Computed values

revTPSS predicts that VCoNiSi6 (I4mm) (+3% biaxial strain in the (001) plane, other dimensions held) has an average DOS within approximately ±0.2 eV of the Fermi level of 0.364 states/eV per atom.
r²SCAN+rVV10 gives rocksalt ScP an average DOS within approximately ±0.2 eV of the Fermi level of 0.105 states/eV per atom.
GGA-PBE gives Li2Pt (P6/mmm) an average DOS within approximately ±0.2 eV of the Fermi level of 0.237 states/eV per atom and a mean Fermi velocity ⟨v$_F$⟩ of 8.065 10⁵ m/s.
r²SCAN+rVV10 predicts that the Ta-Rh-Co compound TaRhCo$_2$ (P4/mmm) (+1.5% biaxial strain in the (100) plane, other dimensions held) has an average DOS within approximately ±0.2 eV of the Fermi level of 0.683 states/eV per atom and a mean Fermi velocity ⟨v$_F$⟩ of 3.357 10⁵ m/s.
DFT-LDA gives lithium niobium osmium oxide (Li$_2$NbOsO$_6$) (R3) (-2.4% biaxial strain in the (0001) plane) an average DOS within approximately ±0.2 eV of the Fermi level of 0.606 states/eV per atom, an E(ε) − E(0) of 8.627 meV per atom and an average in-plane stress (σ$_{xx}$ + σ$_{yy}$)/2 (tensile > 0) of -5.476 GPa.
GGA-PBEsol gives Ru4Co3 (R3) (at 10 GPa) an average DOS within approximately ±0.2 eV of the Fermi level of 1.288 states/eV per atom.
DFT-LDA predicts that strontium zirconium niobium oxide (Sr$_2$ZrNbO$_6$) (P4/mmm) has an average DOS within approximately ±0.2 eV of the Fermi level of 0.211 states/eV per atom.
GGA-PBEsol gives TaP2 (C2/m) (on the lattice of MoP2) an average DOS within approximately ±0.2 eV of the Fermi level of 0.109 states/eV per atom.
GGA-PBE gives calcite-type FeBO$_3$ (R$\bar{3}$c) (remark: not the ground state) an average DOS within approximately ±0.2 eV of the Fermi level of 0.217 states/eV per atom, a spin polarization near the Fermi level of -8.07 % and a maximum spin magnetic moment on a single atom of 4.263 μB. In the lab, it shows an ordered moment of 4.7 μB (for Fe, at 77 K).
r2SCAN meta-GGA gives lanthanum rhodium arsenide (LaRh$_2$As$_2$) (P4/nmm) (+1.5% biaxial strain in the (001) plane, other dimensions held) an average DOS within approximately ±0.2 eV of the Fermi level of 0.705 states/eV per atom, an E(ε) − E(0) of 7.427 meV per atom and an average in-plane stress (σ$_{xx}$ + σ$_{yy}$)/2 (tensile > 0) of 4.176 GPa.
DFT-LDA gives L21 Co$_2$MnGa an average DOS within approximately ±0.2 eV of the Fermi level of 0.513 states/eV per atom, a mean Fermi velocity ⟨v$_F$⟩ of 1.881 10⁵ m/s, a spin polarization near the Fermi level of 83.70 % and a maximum spin magnetic moment on a single atom of 2.485 μB. Experimentally, it has an ordered moment of 3 μB (L21, for Mn).
r2SCAN meta-GGA predicts that the Sr-Ga compound SrGa$_2$ (P6/mmm) (+1.6% uniaxial strain along [1-100], other dimensions held) has an average DOS within approximately ±0.2 eV of the Fermi level of 0.394 states/eV per atom, a mean Fermi velocity ⟨v$_F$⟩ of 5.911 10⁵ m/s, an E(ε) − E(0) of 2.343 meV per atom and a uniaxial stress σ (positive in tension) of 1.880 GPa.